Compound & Space group & System & Method & Result & measured \\
\hline
MnCo$_{2}$B$_{4}$ & Immm & - & HSE06 hybrid DFT & magnetization M 0.55 Bohr magnetons per atom & - \\
Ga3BN2P2 & P3m1 & - & DFT-LDA & calculated bandgap energy 0.00 eV & - \\
Ge3Bi2Te6 & R3m & at 6 GPa & DFT-LDA & calculated bandgap energy 0.00 eV & Ge3Bi2Te6 (R-3m) at ambient pressure: band gap = 0.24 eV (0 K, intrinsic conductivity against temperature) \\
Pt$_{2}$AgCu$_{3}$Al$_{2}$ & R3m & - & DFT (PBEsol) & heat of formation -0.40 eV per atom & - \\